Computed values

At the TPSS level, RbBr2I in P4/mmm, no. 123 shows a theoretical E_gap of 1.3 eV.

According to PET-OMAD-S+D3(BJ) (machine-learned potential), Ge3Si3N8 in Cc (+3% biaxial strain in the (010) plane, other dimensions held) has an E_strain of 28.87 meV/atom and an average in-plane stress (σxx + σyy)/2 (tensile > 0) of 12.91 GPa.

At the GGA-PBE level, CdZn3O4 in Amm2 (+3% biaxial strain in the (001) plane) shows an a of 3.447 angstrom, a cell parameter along the b axis of 6.950 angstrom, a lattice parameter c of 9.096 angstrom, a volumetric mass density of 5.677 g/cc, an avg. NN distance rNN of 2.034 angstrom and a shortest bond length from Zn to its first coordination sphere of 1.986 angstrom.

At the GGA-PBE level, fcc Ni shows a compression modulus of 199 GPa. In the lab, Ni (Fm-3m) shows a bulk modulus of 177.3 GPa (293 K, unmagnetised, soft).

At the GGA-PBE level, a sheet of WReS3Se (+3% uniaxial strain in its plane, at right angles to a shortest lattice vector) shows an in-plane lateral strain of -0.731 %.

At the PBEsol+SOC level, W in Im-3m shows a density of electronic states g(E) within roughly 0.2 eV on either side of the Fermi level of 0.413 states/eV per atom, a mean Fermi velocity ⟨vF⟩ of 7.832 10⁵ m/s, a modulus of rigidity (Hill average) of 157.4 GPa, a VRH-averaged elastic modulus E of 405.9 GPa, a single-crystal elastic constant C11 of 535.3 GPa and a single-crystal elastic constant C12 of 213.5 GPa. When W (Im-3m) is measured, the shear modulus is 158 GPa, the Young's modulus is 411 GPa (fiber), the C11 is 523.3 GPa (single crystal, 300 K, adiabatic) and the C12 is 199 GPa (single crystal, 298 K).

According to SevenNet-l3i5 (machine-learned potential), MgZnGe2O6 in C2/c has a ΔEf of -1.8 eV atom⁻¹.

At the optB88-vdW level, SnSi3 in P2_1/m, no. 11 (using the GeSi3 cell parameters) shows a theoretical E_gap of 0.0 eV.

At the PET-OMAD-S (machine-learned potential) level, hcp Ag in P63/mmc shows a minimum optical phonon frequency ω_min at the Γ point (imaginary modes negative) of 76.93 cm⁻¹.

According to GW (G0W0 from LDA), YGaAlN3 in P3m1, no. 156 (using the InGaAlN3 cell parameters) has a theoretical direct band gap of 3.186 eV.

According to GGA-PBEsol, HfN in P6_3/mmc, no. 194 (-3% equibiaxial strain in (0001)) has a density of electronic states g(E) within roughly 0.2 eV on either side of the Fermi level of 0.288 states/eV per atom.

At the optB86b-vdW level, Ge3Si7 in Imm2, no. 44 (+1.6% equibiaxial strain in (001)) (remark: doubtful: it includes the strain energy of another functional's geometry) shows an E_strain of 0.330 meV/atom.

At the GGA-PBE level, Cu4GeSiSb4 in Amm2, no. 38 shows a density of electronic states g(E) within roughly 0.2 eV on either side of the Fermi level of 0.473 states/eV per atom.

According to GGA-PBEsol, Ti2N in P-3m1 has a volumetric mass density of 5.024 g/cc, an avg. NN distance rNN of 2.072 angstrom, an a of 2.971 angstrom, a lattice parameter c of 4.746 angstrom and a N-site bond length averaged over the 6 nearest neighbours of 2.072 angstrom. In the lab, Ti2N (P42/mnm) shows a density of 4.913 g/cm³ (X-ray density).

According to r²SCAN, A15 Nb3Ge has a V/N of 17 Å^3/atom. Experimentally, it has a volume of 17.25 Å³/atom (diffraction).

At the GGA-PBE level, Ti2NbN3 in P-3m1 (+2.4% biaxial strain in the (0001) plane) shows a theoretical E_gap of 0.0 eV.